CsPbBrCl2 (P4/mmm) / LDA (VWN) / theoretical smallest direct gap: 1.475 eV [measured: CsPbBrCl2 (alloy, Pnma): band gap 2.88 eV]
rhombohedral GeSi9 (R3m, no. 160), -1.5% biaxial strain in the (0001) plane / LDA / theoretical smallest direct gap: 1.548 eV
CdZn4STe4 (Imm2) / PBE / theoretical smallest direct gap: 0.882 eV
tetragonal Pb2ZrHfO6 (P4/mmm, no. 123) / GLLB-SC / theoretical smallest direct gap: 4.663 eV